First-principles data

beta-MoGe2 (I4/mmm)
functional: DFT-LDA
average volume per atom: 14.5 A^3/atom
observed: MoGe2 (Pnma): volume = 15.65 Å³/atom (diffraction)

In₃As₂P (I-4m2, #119)
functional: PET-OMAD-S (machine-learned potential)
average volume per atom: 27.3 A^3/atom

CsCuI₂ (P4/nmm, #129)
functional: r²SCAN
average volume per atom: 38.6 A^3/atom

LaYTl₂S₄ (P2/m, #10)
functional: MACE-MPA-0 (machine-learned potential)
average volume per atom: 28.3 A^3/atom

NaBrF₂ (P6₃/mmc, #194), at a pressure of 4 GPa
functional: HSE
average volume per atom: 16.5 A^3/atom

TaMo₃C₂N₂ (P3m1, #156)
functional: PET-OMAD-S (machine-learned potential)
average volume per atom: 10.3 A^3/atom

CdHg₃Te₄ (R3m, #160), at a pressure of 0.5 GPa
functional: r2SCAN+D3(BJ)-ATM
average volume per atom: 34.5 A^3/atom

CrNi₄ (I4/m, #87)
functional: HSE
average volume per atom: 10.4 A^3/atom

Pd2InAl (P4/mmm)
functional: r2SCAN-L
average volume per atom: 16.1 A^3/atom

GaAl₂BP₄ (P3m1, #156), +1.5% (0001) biaxial strain
functional: GGA-PBEsol
average volume per atom: 18.5 A^3/atom

In₃Al₂As₄Sb (R3m, #160)
functional: optB88-vdW
average volume per atom: 28.6 A^3/atom

LuLiO₂ (P6₃/mmc, #194)
functional: HSE
average volume per atom: 14.3 A^3/atom

Mg2Y2Cu2As3P (Cm)
functional: r²SCAN
average volume per atom: 20.1 A^3/atom

YHBrI (P6₃mc, #186), at a pressure of 1 GPa
functional: r2SCAN+D3(BJ)
average volume per atom: 23.5 A^3/atom

K₂AuCoO₄ (Pm, #6)
functional: HSE
average volume per atom: 18.8 A^3/atom

HfZrMo₄ (F-43m, #216)
functional: SG4
average volume per atom: 17.7 A^3/atom

BeCdSe2 (Cm), at 1 GPa
functional: r²SCAN
average volume per atom: 22.0 A^3/atom

Ba₂Ni₂SnSbGe₄ (Amm2, #38)
functional: GGA-PBEsol
average volume per atom: 21.5 A^3/atom

CaAg₂TiS₄ (I-4, #82)
functional: r²SCAN
average volume per atom: 24.6 A^3/atom

Ti4AlSn (C2/m)
functional: GGA-PBEsol
average volume per atom: 17.0 A^3/atom

Hf₂Si₃C₄Ge (R3m, #160), at a pressure of 6 GPa
functional: PET-OMat-S (machine-learned potential)
average volume per atom: 14.0 A^3/atom

LaYMo₂N₆ (Pm, #6)
functional: MACE-MPA-0+D3(BJ) (machine-learned potential)
average volume per atom: 15.6 A^3/atom

BeZn₄S₄Te (R3m, #160)
functional: r²SCAN
average volume per atom: 20.2 A^3/atom

Sc3AlN (Pm-3m)
functional: OFR2
average volume per atom: 16.9 A^3/atom